Q: What does r2SCAN give for SiSn [Fm3̄m]?
A: The volume is 22.2 Å³/atom.

Q: What does rev-vdW-DF2 give for GeBi2Sb2Te7 [P-3m1]?
A: The volume is 32.7 Å³/atom.

Q: What does PBEsol give for Al₆Cu₂Ru [I4/mmm] ((001)-plane biaxial strain: +1.5%)?
A: The volume is 16.3 Å³/atom.

In experiments on unstrained TiO2 (P42/mnm), the volume is 10.38 Å³/atom (diffraction).
Task: estimate the rSCAN result for rutile TiO2 [P42/mnm] (+2% uniaxial strain along [001]).
Answer: volume 10.5 Å³/atom

Task: estimate the r2SCAN result for CHfNW [R3m].
Answer: volume 11.1 Å³/atom

Task: estimate the LDA result for AsGePSi [R3m].
Answer: volume 19.8 Å³/atom

When GaS (P63/mmc) is measured, the volume is 21.57 Å³/atom (diffraction).
Task: estimate the r2SCAN result for GaS [Fm3̄m].
Answer: volume 17.7 Å³/atom

Task: estimate the r2SCAN+rVV10 result for CO₄Si [Cmmm].
Answer: volume 7.4 Å³/atom

Q: What does GFN1-xTB (tight binding) give for GaIn₃N₄ [Cm] ((100)-plane biaxial strain: -2.4%)?
A: The volume is 15.6 Å³/atom.

As measured, unstrained BaO3Ti (P4mm) has a volume of 12.86 Å³/atom (diffraction).
Q: What does PET-OMAD-S (machine-learned potential) give for tetragonal BaO₃Ti ((100)-plane biaxial strain: +2.4%)?
A: The volume is 13.1 Å³/atom.

Task: estimate the PBE+U result for CoCsF₅Rb₂ [P4/mbm].
Answer: volume 21.4 Å³/atom

Task: estimate the PBE result for B₃C₃MoNb₅ [P3m1] (pressurized to 7.5 GPa).
Answer: volume 11.2 Å³/atom

As measured, FeTe2 (Pnnm) has a volume of 21.44 Å³/atom (diffraction).
Task: estimate the LDA result for marcasite FeTe₂.
Answer: volume 20.5 Å³/atom

Task: estimate the PBE result for Sr3Ti2HfO9 [P4/mmm].
Answer: volume 12.9 Å³/atom

Experiment gives O3RuSr (Pnma) a volume of 12.08 Å³/atom (diffraction).
Q: What does PBEsol give for cubic perovskite O₃RuSr?
A: The volume is 12.0 Å³/atom.

Q: What does PBEsol give for PtY₂Zn [P4/mmm] ((001)-plane biaxial strain: -0.5%)?
A: The volume is 21.1 Å³/atom.

Task: estimate the optB88-vdW result for Hf2ZrSe5Te [Cm] (+1.5% biaxial strain in the (100) plane).
Answer: volume 27.2 Å³/atom

Measurements on Bi2Pd (I4/mmm) find a volume of 24.46 Å³/atom (diffraction).
Q: What does LDA give for tetragonal Bi₂Pd?
A: The volume is 23.5 Å³/atom.

Task: estimate the PET-OMat-S (machine-learned potential) result for GaInN₂ [Cmmm].
Answer: volume 11.5 Å³/atom

Q: What does MACE-MPA-0 (machine-learned potential) give for CrFe2B3 [Amm2]?
A: The volume is 8.0 Å³/atom.

Task: estimate the rigid-ion Morse (force field) result for Mg4Zn3O7 [Cm] (+1.5% uniaxial strain along [001]).
Answer: volume 9.4 Å³/atom

In the lab, BiO4V (Pbcn) shows a volume of 13.44 Å³/atom (diffraction).
Task: estimate the MACE-MPA-0 (machine-learned potential) result for BiO₄V [P4/nbm].
Answer: volume 13.1 Å³/atom

Task: estimate the PBE result for Al₃As₅Ga₃N [Pmm2] ((001)-plane biaxial strain: +1.6%).
Answer: volume 21.7 Å³/atom

Q: What does GFN1-xTB (tight binding) give for C₃Si₅ [Cm] ((001)-plane biaxial strain: -1.6%)?
A: The volume is 13.4 Å³/atom.

Q: What does r2SCAN give for Ca₂O₆RuTi [I4/m]?
A: The volume is 11.3 Å³/atom.

Q: What does SevenNet-0 (machine-learned potential) give for As₂NbP₂Ta [Cm] (uniaxial [001] strain of +3%)?
A: The volume is 17.6 Å³/atom.

Experimentally, ZrN (Fm-3m) has a volume of 11.99 Å³/atom (diffraction).
Q: What does PBE give for rock-salt ZrN [Fm-3m]?
A: The volume is 12.2 Å³/atom.

Task: estimate the GFN1-xTB (tight binding) result for Mo₂S₃Se [P3m1] (uniaxial [112̄0] strain of +1.2%) (remark: doubtful: it relaxed to a cell whose proportions differ from the given one's by over 8%).
Answer: volume 18.6 Å³/atom

As measured, ClO4Rb (F-43m) has a volume of 18.65 Å³/atom (diffraction).
Task: estimate the PBE+D3(BJ) result for ClO₄Rb [F4̄3m].
Answer: volume 18.9 Å³/atom

Task: estimate the PET-OMAD-S (machine-learned potential) result for GeN₄O₂Si₂Ti [P1] (uniaxial [010] strain of +1%).
Answer: volume 13.5 Å³/atom

Task: estimate the vdW-DF-cx result for IrLi₂O₃ [C2/m].
Answer: volume 12.9 Å³/atom

Q: What does rigid-ion Morse (force field) give for Ge₂O₈SiSn [Cmm2] ((001)-plane biaxial strain: -1%)?
A: The volume is 9.6 Å³/atom.